First-principles data

With r²SCAN, we obtain for Y5HfZn6 [Immm] a site moments (Hf) of 0.11 μB. Calculations on rhombohedral AlGaPdSr [R3m] with r²SCAN yield a site moments (Sr) of 0.09 μB, a site moments (Pd) of 0.11 μB, a site moments (Ga) of 0.05 μB and a site moments (Al) of 0.06 μB. With r2SCAN+U, we obtain for rhombohedral Cs2UB2O6 [R-3m] a site moments (U) of 1.70 μB. Calculations on monoclinic Pu2CrCs2Se6 [C2/m] with r2SCAN+rVV10 yield a site moments (Cr) of 3.00 μB and a site moments (Pu) of 4.53 μB. With r²SCAN, we obtain for monoclinic Pt2Pd3Ni2 [C2/m] a site moments (Ni) of 1.16 μB and a site moments (Pt) of 0.39 μB. With r²SCAN, we obtain for orthorhombic Ir2CoCr [Pmm2] a site moments (Cr) of -2.24 μB and a site moments (Co) of 1.90 μB. Calculations on Rb3Mg2PuBr9 [P-3m1] with r2SCAN+rVV10 yield a site moments (Pu) of 5.48 μB. With r²SCAN, we obtain for hexagonal Al3CoHf3Si2 [P-62m] a site moments (Hf) of 0.06 μB and a site moments (Co) of 0.86 μB. With r²SCAN, we obtain for tetragonal IrNi2Cr [P4/mmm] a site moments (Cr) of 2.44 μB, a site moments (Ni) of -0.37 μB and a site moments (Ir) of -0.34 μB. With r²SCAN, we obtain for orthorhombic Rh5CoW2 [Amm2] a site moments (Co) of 1.66 μB. Calculations on monoclinic PuAu2Cl6 [C2/c] with r2SCAN+rVV10 yield a site moments (Pu) of 3.95 μB. With r2SCAN+U, we obtain for monoclinic UTl3I2F6 [C2/m] a site moments (U) of 0.88 μB. With r²SCAN, we obtain for hexagonal WZr2B6 [P6/mmm] a site moments (W) of 0.31 μB. With r²SCAN, we obtain for orthorhombic Pt6Pd5Fe [Cmmm] a site moments (Fe) of 3.57 μB. With r²SCAN, we obtain for Co2VAl [Fm-3m] a site moments (Co) of 1.12 μB, a site moments (V) of 0.03 μB and a site moments (Al) of -0.03 μB. In the lab, Co2VAl (Fm-3m) shows an ordered moment of 0.92 μB (for Co). Calculations on rhombohedral PaMnO3 [R-3c] with r2SCAN+U yield a site moments (Mn) of 3.98 μB, a site moments (Pa) of -0.72 μB and a site moments (O) of 0.07 μB. With r²SCAN, we obtain for orthorhombic Ag2FeSc6 [Amm2] a site moments (Fe) of -2.06 μB. With r²SCAN, we obtain for orthorhombic Ni4GdSi [Cmmm] a site moments (Gd) of 7.02 μB. Calculations on tetragonal Pt2MnHf [P4/mmm] with r²SCAN yield a site moments (Hf) of -0.04 μB, a site moments (Mn) of 4.05 μB and a site moments (Pt) of 0.09 μB. Calculations on V4Ru3Ir [Pmmm] with r²SCAN yield a site moments (Ir) of 0.18 μB. With r²SCAN, we obtain for orthorhombic Zn3ScLa [Cmcm] a site moments (La) of 0.10 μB and a site moments (Sc) of 0.13 μB. Calculations on rhombohedral BiCeSe2F2 [R-3m] with r²SCAN yield a site moments (Ce) of 0.97 μB. Calculations on monoclinic CePO4 [P2_1/c] with r2SCAN+U yield a site moments (Ce) of 0.95 μB. With r²SCAN, we obtain for cubic GaIrNiMg [F-43m] a site moments (Ni) of 0.30 μB and a site moments (Ir) of 0.07 μB. With r2SCAN+U+rVV10, we obtain for CsPb2NiCl8 [P-1] a site moments (Ni) of 1.41 μB. Calculations on triclinic CrLa6Ge2Se14 [P1] with r2SCAN+rVV10 yield a site moments (Cr) of 3.50 μB. With r²SCAN, we obtain for triclinic Co2Fe [P-1] a site moments (Fe) of 2.91 μB. With r²SCAN, we obtain for trigonal Co3YLa7 [P3m1] a site moments (Co) of 0.04 μB. Calculations on Eu3PaO6 [R-3] with r²SCAN yield a site moments (Eu) of 6.43 μB. With r²SCAN, we obtain for hexagonal Fe3ScB2 [P6/mmm] a site moments (Sc) of -0.40 μB, a site moments (Fe) of 1.89 μB and a site moments (B) of -0.14 μB. Calculations on CoRhTe4 [P21/c] with r²SCAN yield a site moments (Co) of 1.59 μB and a site moments (Rh) of 0.19 μB. With r²SCAN, we obtain for tetragonal Co5Fe4 [I4/mmm] a site moments (Fe) of 2.96 μB.